{"formula": "TiRu4In", "sg": "F-43m", "xc": "PBEsol+DMFT", "maximum long-time d-shell magnetic moment in the paramagnetic phase [Bohr magnetons]": 0.200, "largest instantaneous d-electron local moment [Bohr magnetons]": 1.594, "quasiparticle mass renormalization": 1.258}
{"formula": "In5Ga3Se7S", "sg": "P3m1", "case": "+2.4% biaxial strain in the (0001) plane, other dimensions held", "xc": "MACE-MPA-0+D3(BJ) (machine-learned potential)", "strain energy [meV atom⁻¹]": 9.586, "half-trace of the in-plane stress tensor (compression negative) [GPa]": 2.171}
{"formula": "C10H12Sb2O4", "sg": "P-1, triclinic", "xc": "LDA", "remark": "doubtful: it includes the strain energy of another functional's geometry", "ΔEf [eV/atom]": -0.23}
{"formula": "Al2TiO5", "sg": "Pnnm", "xc": "r²SCAN", "ΔEf [eV/atom]": -3.26, "experiment": "Al2TiO5 (Cmcm): formation enthalpy = -2625.5 kJ/mol (298 K)"}
{"formula": "CsCl-type MnPd", "case": "under biaxial strain of -2% in the (111) plane", "xc": "HSE06", "remark": "not the ground state", "N(E) within ~0.2 eV of EF [states/eV per atom]": 0.435, "spin polarisation of the electronic states near the Fermi level [%]": -36.98, "maximum site-projected spin moment [Bohr magnetons]": 4.461, "strain energy [meV atom⁻¹]": 10.51, "half-trace of the in-plane stress tensor (compression negative) [GPa]": -5.162, "experiment": "unstrained MnPd (P4/mmm): ordered moment = 4.4 μB (for Mn, neutron diffraction)"}
{"formula": "Ag3F7Hf", "sg": "Cm, monoclinic", "case": "+2.4% [100] uniaxial strain, lateral dimensions fixed", "xc": "LDA", "calculated VBM–CBM gap [eV]": 1.51}
{"formula": "monoclinic Cu2GeS3", "sg": "Cc", "xc": "MS0", "remark": "doubtful: it includes the strain energy of another functional's geometry", "ΔEf [eV/atom]": -0.31, "experiment": "formation enthalpy = -213.7 kJ/mol (298 K, EMF)"}
{"formula": "C2CrN2V3", "sg": "P-6m2, hexagonal", "xc": "r²SCAN", "remark": "doubtful", "V/N [Å3/atom]": 8.9}
{"formula": "BiSbSe3", "sg": "C2/m, monoclinic", "xc": "mBEEF", "me* [m0]": 0.22}
{"formula": "O3W", "sg": "P-421m, tetragonal", "xc": "mBJ", "remark": "doubtful", "reciprocal of the direction-averaged inverse hole effective mass [m0]": 1.690}
{"formula": "SrCuSeF", "sg": "P4/nmm", "xc": "LDA", "reciprocal of the direction-averaged inverse hole effective mass [m0]": 0.582}
{"formula": "CoCr3", "sg": "Pm-3n, cubic", "case": "-0.8% [001] uniaxial strain", "xc": "HSEsol", "calculated VBM–CBM gap [eV]": 0.00}
{"formula": "chalcopyrite CuAlS2", "sg": "I-42d", "case": "-1% biaxial strain in the (110) plane", "xc": "r²SCAN", "V/N [Å3/atom]": 18.1, "experiment": "unstrained CuAlS2 (I-42d): volume = 18.38 Å³/atom (diffraction)"}
{"formula": "ZrTiTe6", "sg": "P-1", "xc": "r2SCAN+D3(BJ)", "V/N [Å3/atom]": 28.3}
{"formula": "AuLaS2", "sg": "Pnnm, orthorhombic", "xc": "r²SCAN", "V/N [Å3/atom]": 25.7}
{"formula": "PSbSe", "sg": "P4/nmm, tetragonal", "xc": "SCAN+rVV10", "remark": "doubtful", "N(E) within ~0.2 eV of EF [states/eV per atom]": 0.426}
{"formula": "InSn2TaO6", "sg": "Fm-3m", "xc": "SevenNet-0 (machine-learned potential)", "remark": "without LO-TO splitting", "maximum zone-center phonon frequency (no LO-TO splitting) [cm⁻¹]": 838}
{"formula": "RbKOsO2F4", "sg": "Cm", "case": "at 4 GPa", "xc": "PBEsol", "V/N [Å3/atom]": 14.1}
{"formula": "HfO8PbSi2", "sg": "P3, trigonal", "xc": "r²SCAN", "V/N [Å3/atom]": 20.9}
{"formula": "VFe3", "sg": "Pm-3m", "xc": "RPA@PBEsol", "remark": "doubtful: it includes the strain energy of another functional's geometry", "ΔEf [eV/atom]": 0.06}
{"formula": "Ag2Cu3Sn", "sg": "Amm2, orthorhombic", "xc": "PET-OMAD-S (machine-learned potential)", "isotropic shear modulus μ (Hill approximation) [GPa]": 32.51, "modulus of elasticity (Hill average) [GPa]": 89.12, "Hill-averaged Poisson ratio": 0.371, "polycrystalline longitudinal sound velocity [km/s]": 4.022, "shear sound speed (polycrystalline) [km/s]": 1.824, "Debye temperature from elastic wave velocities [K]": 249.0}
{"formula": "D03 AlFe3", "case": "under biaxial strain of -2% in the (111) plane", "xc": "LDA", "net spin moment [μB per atom]": 0.77, "experiment": "unstrained AlFe3 (Fm-3m): saturation moment per atom = 1.3 μB"}
{"formula": "L21-AlNi2Ti", "xc": "PBEsol", "N(E) within ~0.2 eV of EF [states/eV per atom]": 0.854, "mean Fermi speed [10⁵ m/s]": 3.069}
{"formula": "Ba2FeO6Pt", "sg": "Fm-3m, cubic", "case": "under biaxial strain of -0.8% in the (110) plane", "xc": "r²SCAN", "net spin moment [μB per atom]": 0.60}
{"formula": "Mo2Nb4Ta3", "sg": "P-3m1, trigonal", "xc": "r²SCAN", "ρ [g/cc]": 11.74, "mean nearest-neighbor separation [Å]": 2.763, "cell parameter a [Å]": 4.644, "length of lattice vector c [Å]": 8.376, "mean first-shell distance at the Ta site [Å]": 2.972}
{"formula": "BaCdSe4Ti", "sg": "P21/m, monoclinic", "case": "under biaxial strain of +2% in the (100) plane", "xc": "HSE06", "calculated VBM–CBM gap [eV]": 2.33}
{"formula": "BaGa2Sr", "sg": "C2, monoclinic", "xc": "vdW-DF3-opt2", "N(E) within ~0.4 eV of EF [states/eV per atom]": 0.771}
{"formula": "Ge2Pd2U", "sg": "I4/mmm, tetragonal", "xc": "PBEsol+SOC", "remark": "not the ground state", "net spin moment [μB per atom]": 0.34}
{"formula": "Ga3Ir2Mg2", "sg": "C2/m, monoclinic", "case": "under biaxial strain of -1.2% in the (001) plane", "xc": "r²SCAN", "cell parameter a [Å]": 9.378, "unit cell dimension b [Å]": 3.828, "length of lattice vector c [Å]": 6.957, "ρ [g/cc]": 9.145, "mean nearest-neighbor separation [Å]": 2.551, "shortest Mg–neighbor distance in the first coordination shell [Å]": 2.700}
{"formula": "Fe3PtCo4", "sg": "P4/mmm", "xc": "PBEsol", "calculated VBM–CBM gap [eV]": 0.00}
{"formula": "HfPtS6Sn", "sg": "P-31c, trigonal", "xc": "r2SCAN+rVV10", "V/N [Å3/atom]": 22.1}
{"formula": "Pb2RuTaO6", "sg": "P4/mmm", "xc": "SevenNet-l3i5 (machine-learned potential)", "elastic modulus C44 [GPa]": 49.93, "Hill-averaged Poisson ratio": 0.324, "polycrystalline longitudinal sound velocity [km/s]": 5.068, "shear sound speed (polycrystalline) [km/s]": 2.586, "Debye temperature from elastic wave velocities [K]": 363.9}